Calculations on TiZrHf2O8 (Pmm2) (-1% biaxial strain parallel to (001)) with MACE-MPA-0 (machine-learned potential) yield a mean atomic volume of 20.2 Å³ per atom.
Calculations on ordered Sn0.25Ge0.125Si0.625 (Cm) (-2% [100] uniaxial strain) with MACE-MPA-0 (machine-learned potential) yield a mean atomic volume of 23.9 Å³ per atom.
Calculations on wurtzite ZnSe with PET-OMat-S (machine-learned potential) yield a mean atomic volume of 23.7 Å³ per atom. Experiment gives ZnSe (P63mc) a volume of 22.39 Å³/atom (diffraction).
Calculations on ordered Sn0.1Si0.4Ge0.5 (Cm) (+1.5% [001] uniaxial strain) with SevenNet-l3i5 (machine-learned potential) yield a mean atomic volume of 23.3 Å³ per atom.
With PBEsol, we obtain for Mg2CeLa (Fm-3m) (-0.5% biaxial strain in the (001) plane) a mean atomic volume of 28.4 Å³ per atom.
With PBEsol, we obtain for ordered Hf0.75Zr0.25C (Pm-3m) a mean atomic volume of 12.3 Å³ per atom.
Calculations on AlGa3P2As2 (I212121) with PET-OMat-S (machine-learned potential) yield a mean atomic volume of 22.2 Å³ per atom.
Calculations on AlBN2 (Cm) (+1% biaxial strain parallel to (001)) with PBE yield a mean atomic volume of 9.0 Å³ per atom.
Calculations on Tl3AsSe3 (R3m) with PBEsol yield a mean atomic volume of 27.8 Å³ per atom. In the lab, it shows a volume of 28.50 Å³/atom (diffraction).
Calculations on PbSnPBi (R3m) (at 3 GPa) with PBE yield a mean atomic volume of 31.2 Å³ per atom.
Calculations on GeWO5 (Pm) with PBEsol yield a mean atomic volume of 11.3 Å³ per atom.
Calculations on Ni4AgCuSn2 (R-3m) (+0.75% uniaxial strain along [0001]) with PBEsol yield a mean atomic volume of 13.5 Å³ per atom.
Calculations on MoRu2IrO8 (Imm2) (at 10 GPa) with PBEsol yield a mean atomic volume of 10.2 Å³ per atom.
Calculations on 4H-ZnS (P63mc) with PBE yield a mean atomic volume of 20.2 Å³ per atom. When it is measured, the volume is 19.81 Å³/atom (4-layer polytype, diffraction).
With PBE, we obtain for SnCuInAg (Pm) (at a pressure of 1 GPa) a mean atomic volume of 20.7 Å³ per atom.
Calculations on InAlPAs (Pmm2) (at 1.5 GPa) with PBE yield a mean atomic volume of 24.3 Å³ per atom.
With PBE, we obtain for ScH3O3 (P63/m) a mean atomic volume of 8.3 Å³ per atom.
Calculations on B11 AgTi (P4/nmm) (+0.75% [001] uniaxial strain) with PET-MAD-S 1.6 (machine-learned potential) yield a mean atomic volume of 17.2 Å³ per atom. When unstrained AgTi (P4/mmm) is measured, the volume is 17.17 Å³/atom (diffraction).
With r2SCAN+D3(BJ)-ATM, we obtain for CdI2-type HfS2 a mean atomic volume of 22.6 Å³ per atom.
Calculations on ordered Na0.5Li0.5S (P3m1) (+1.5% biaxial strain parallel to (0001)) with PET-OMat-S (machine-learned potential) yield a mean atomic volume of 20.2 Å³ per atom.
Calculations on ordered Si0.5Ge0.5 (R3m) with r2SCAN yield a mean atomic volume of 21.4 Å³ per atom.
Calculations on PdCo6 (C2/m) (+2.4% biaxial strain parallel to (001)) with MEAM (force field) yield a mean atomic volume of 12.1 Å³ per atom.
With LDA, we obtain for CoFe3B2 (Fmm2) (-0.8% biaxial strain parallel to (010)) a mean atomic volume of 8.2 Å³ per atom.
Calculations on Pb2Pt (P-3m1) with PBE+D3(BJ) yield a mean atomic volume of 25.8 Å³ per atom.
Calculations on InB3P4 (P-43m) (+0.8% [111] uniaxial strain) with GFN1-xTB (tight binding) yield a mean atomic volume of 15.6 Å³ per atom.
Calculations on La2FeHfS6 (Fm-3m) with SevenNet-0 (machine-learned potential) yield a mean atomic volume of 20.5 Å³ per atom.
Calculations on rutile SnO2 (+1.6% biaxial strain parallel to (001)) with PBE+D3(BJ) yield a mean atomic volume of 12.7 Å³ per atom. Experimentally, unstrained SnO2 (P42/mnm) has a volume of 11.91 Å³/atom (diffraction).
With PBE, we obtain for La2FeAlO6 (P4/mmm) (at 12 GPa) a mean atomic volume of 10.7 Å³ per atom.
Calculations on Si4GeCSn2 (Cm) (+0.75% biaxial strain parallel to (001)) with MACE-MPA-0 (machine-learned potential) yield a mean atomic volume of 21.3 Å³ per atom.
With PBEsol, we obtain for NbLi2SbSe6 (R-3) a mean atomic volume of 21.8 Å³ per atom.
With SevenNet-0 (machine-learned potential), we obtain for TiPbBa2O6 (P4mm) a mean atomic volume of 15.1 Å³ per atom.
With PBE, we obtain for ScLuSi2O7 (C2) (+0.8% biaxial strain parallel to (010)) a mean atomic volume of 12.4 Å³ per atom.